Calculated properties

Compound, Symmetry, Case, measured, Theory, Remark, Result
hafnium trifluoride (HfF3), "Pm-3m, #221", -, -, r²SCAN+rVV10, -, atomic volume 18.0 A^3/atom
beta-antimony trioxide, -, -, -, r²SCAN+rVV10, -, shear modulus 30 GPa; Young's modulus (Y) 69 GPa
wurtzite aluminum nitride, -, -, "band gap 5.9 eV, density 3.26 g/cm³ (point group 6mm)", HSE06, -, computed minimum vertical gap between the valence and conduction bands 5.62 eV; ρ 3.28 g/cm^3; ΔE vs. competing phases -1506 meV/atom
NiAs-type PtSn, "P6_3/mmc, #194", -, "formation enthalpy -117.2 kJ/mol (298 K, direct calorimetry)", r²SCAN+rVV10, -, heat of formation -0.62 eV per atom
AsGaInP(013), "I2_12_12_1, #24", -, -, r²SCAN, -, surface energy 0.82 J/m²
NaGdFe2Ti4O12, P42mc, -, -, r²SCAN+U, -, shear modulus 97 GPa; Young's modulus (Y) 249 GPa
Mg3Pt4Sc, "Pmma, #51", -, -, r²SCAN, -, highest Γ-point phonon frequency without LO–TO splitting 368 1/cm; wavenumber of the softest optical phonon 24 1/cm; frequency of Sc vibrating in phase with its periodic images 233 1/cm
potassium ferrite (KFeO2), "Pna2_1, #33", -, -, r²SCAN+U, -, ρ 3.28 g/cm^3; ΔE vs. competing phases 6 meV/atom
Ba4CaCo2N4, "P2_1/c, #14", -, -, HSE06, -, computed minimum vertical gap between the valence and conduction bands 1.06 eV
P4Si3, "P2_1/m, #11", -, -, r²SCAN, -, K0 20 GPa
H5P2Pd12, "Pmm2, #25", -, -, r²SCAN, -, heat of formation -0.25 eV per atom
GeHfIrLi2RhSiTi, "R3m, #160", "temperature: 900, bands: hse06, carriers: holes, doping: 19", -, r²SCAN's bands fitted to HSE06's (with spin-orbit coupling), -, E_CBM − E_VBM of the bands used (HSE06+SOC) 1.93 eV
BCu3S4, "P-43m, #215", -, -, "r²SCAN, for the best-conducting or the mean polarisation", -, lowest plasmon energy (best-conducting or mean polarization) 2.21 eV
Ag2Bi2O7W, "Cc, #9", -, -, HSE06 with spin-orbit coupling, -, HSE06 band-gap energy (SOC included) 2.52 eV; valence-band-edge spin splitting calculated with HSE06 25 meV; HSE06 linear spin-splitting constant α_VBM 0.26 eV Å; proportion of Rashba-type spin texture at the VB edge calculated with HSE06 55 %; single-axis spin fraction at the valence band edge in HSE06 98 %; overall uniaxial spin fraction at the valence band maximum in HSE06 98 %
Ge3In3Li2(01-13), "P-3m1, #164", -, -, PBEsol, -, work function 3.78 eV
C6Na, "P6/mmm, #191", -, -, "phonons alone in r²SCAN, at 300 K", -, r2SCAN electron mean free path at 300 K 14.6 nm
F3Nb2O3, "F-43m, #216", -, -, r²SCAN, the magnetic order is undecided, largest atom-resolved magnetic moment 0.25 μ_B; magnetization 0.08 T; Fermi-level spin polarization magnitude 100 %; energy of the lowest non-ferromagnetic order relative to the ferromagnetic state 4 meV per magnetic atom
sodium cadmium phosphate (NaCdPO4), "Pnma, #62", -, NaCdPO4 (Pna21): volume 12.71 Å³/atom (diffraction), r²SCAN+rVV10, -, atomic volume 12.6 A^3/atom
Co3Sb2TeYZr2, "P3m1, #156", -, -, r²SCAN, -, atomic volume 19.3 A^3/atom
iron antimonate (FeSbO4), "Pbcn, #60", -, -, r²SCAN+U, -, computed minimum vertical gap between the valence and conduction bands 2.66 eV
Ag3Cd3GaS6, "P2_13, #198", temperature: 300, -, "Boltzmann equation in PET-MAD, on a structure that the potential relaxed and DFT didn't", -, mean frequency-normalised phonon linewidth at 300 K from MLIP-based Boltzmann transport 17.91 %
Ca2MnO4, I41/acd, -, -, r²SCAN+U, -, shear modulus 85 GPa; Young's modulus (Y) 215 GPa
SnTe5Tl2, "I4/mcm, #140", -, -, HSE06, -, computed minimum vertical gap between the valence and conduction bands 0.31 eV
NaBiSnB12C7N12H16, P1, -, -, r²SCAN+rVV10, -, heat of formation -0.76 eV per atom